According to DFT-PBEsol, C15 LaPt2 [Fd-3m] has a formation energy of -1.07 eV per atom.

According to DFT-r2SCAN, Cu<sub>3</sub>As (tricopper arsenide) [Pm-3m, #221] has a formation energy of 0.47 eV per atom. As measured, Cu3As (phase not stated) has a formation enthalpy of -11.715 kJ/mol (298.15 K).

According to PET-OMat-S (machine-learned potential), Hg<sub>3</sub>NCl<sub>3</sub> [Pm, #6] has a formation energy of -0.20 eV per atom.

At the DFT-HSE06 level, Zr<sub>3</sub>Sc<sub>3</sub>Ru<sub>2</sub>Pt<sub>4</sub> [I4/mmm, #139] shows a formation energy of -1.12 eV per atom.

According to DFT-PBEsol, Ti<sub>2</sub>TaCu<sub>3</sub> [P2/m, #10] has a formation energy of 0.00 eV per atom.

At the DFT-HSE06 level, Cs<sub>2</sub>Se (caesium selenide) [Fm-3m, #225] shows a formation energy of -1.17 eV per atom.

At the SCAN+rVV10 level, NbNi<sub>6</sub>Si [P-6m2, #187] (remark: doubtful: it includes the strain energy of another functional's geometry) shows a formation energy of -0.28 eV per atom.

At the DFT-HSE06 level, BaFe2SbAs [I4mm] (remark: doubtful: a missing or small moment may come from starting with too little spin, or none) shows a formation energy of 0.15 eV per atom.

At the MS0 level, Sn<sub>4</sub>SiGe<sub>3</sub> [R3m, #160] shows a formation energy of 0.13 eV per atom.

At the SCAN level, NiB (nickel monoboride) [Pnma, #62] shows a formation energy of -0.24 eV per atom. As measured, NiB (Cmcm) has a formation enthalpy of -46 kJ/mol (quoted from thermochemical reference data).

At the optB86b-vdW level, AuAgSn4 [P2/m] (remark: doubtful: it includes the strain energy of another functional's geometry) shows a formation energy of -0.04 eV per atom.

At the rSCAN level, Al<sub>2</sub>SiTe [I-42d, #122] shows a formation energy of -0.22 eV per atom.